At the PBE+D3(BJ) level, zinc-blende InP in F-43m (remark: without LO-TO splitting) shows a highest-frequency Γ mode without LO–TO splitting of 302 1/cm. As measured, it has a highest zone-centre phonon of 306.9 cm⁻¹ (zinc blende (B3), confocal micro-Raman). According to MACE-MPA-0 (machine-learned potential), HfSi2O6 in C2/c (remark: without LO-TO splitting) has a highest-frequency Γ mode without LO–TO splitting of 1045 1/cm. According to MACE-MPA-0 (machine-learned potential), GeNbO4 in R-3m (remark: without LO-TO splitting) has a highest-frequency Γ mode without LO–TO splitting of 562 1/cm. According to DFT-PBE, B2 CaTl ([001], [110] shear strain component = +3.38%) (remark: without LO-TO splitting) has a highest-frequency Γ mode without LO–TO splitting of 133 1/cm. At the DFT-PBEsol level, Ag2PdBr4 in P4/mmm (remark: without LO-TO splitting) shows a highest-frequency Γ mode without LO–TO splitting of 272 1/cm. According to DFT-PBEsol, marcasite-type RuAs2 in Pnnm (at 4 GPa) (remark: without LO-TO splitting) has a highest-frequency Γ mode without LO–TO splitting of 315 1/cm. According to DFT (LDA), CsKS in F-43m (remark: without LO-TO splitting) has a highest-frequency Γ mode without LO–TO splitting of 160 1/cm. According to PET-OMAD-S (machine-learned potential), InGaAl2Sb4 in Pmm2 (remark: without LO-TO splitting) has a highest-frequency Γ mode without LO–TO splitting of 311 1/cm. According to DFT-PBEsol, CdHgS2 in P-4m2 (remark: without LO-TO splitting) has a highest-frequency Γ mode without LO–TO splitting of 279 1/cm. According to DFT-PBE, IrCuAl2 in P4/mmm (remark: without LO-TO splitting) has a highest-frequency Γ mode without LO–TO splitting of 379 1/cm. According to PBE+D3(BJ), w-BN in P63mc (-0.75% biaxial strain in the (0001) plane) (remark: without LO-TO splitting) has a highest-frequency Γ mode without LO–TO splitting of 1132 1/cm. Experimentally, unstrained BN (hexagonal, P63/mmc) has a highest zone-centre phonon of 1370 cm⁻¹ (Lorentz oscillator parameters from literature infrared data). At the PET-MAD-S 1.6 (machine-learned potential) level, a 2D sheet of SnBiSbTe4 (remark: without LO-TO splitting) shows a highest-frequency Γ mode without LO–TO splitting of 169 1/cm. At the DFT (LDA) level, Sb2Te3 in R-3m (-1.5% uniaxial strain along [11-20]) (remark: without LO-TO splitting) shows a highest-frequency Γ mode without LO–TO splitting of 169 1/cm. In experiments on unstrained Sb2Te3 (rhombohedral, R-3m), the highest zone-centre phonon is 165 cm⁻¹ (Raman spectroscopy). At the DFT-PBEsol level, Ga3AlO6 in R3 (+1.5% uniaxial strain along [0001], other dimensions held) (remark: without LO-TO splitting) shows a highest-frequency Γ mode without LO–TO splitting of 671 1/cm. According to MACE-MPA-0+D3(BJ) (machine-learned potential), K2Hg2AsSb in P-6m2 (remark: without LO-TO splitting) has a highest-frequency Γ mode without LO–TO splitting of 165 1/cm. According to MACE-MPA-0+D3(BJ) (machine-learned potential), Ga4TeSeS2 in P3m1 (remark: without LO-TO splitting) has a highest-frequency Γ mode without LO–TO splitting of 315 1/cm.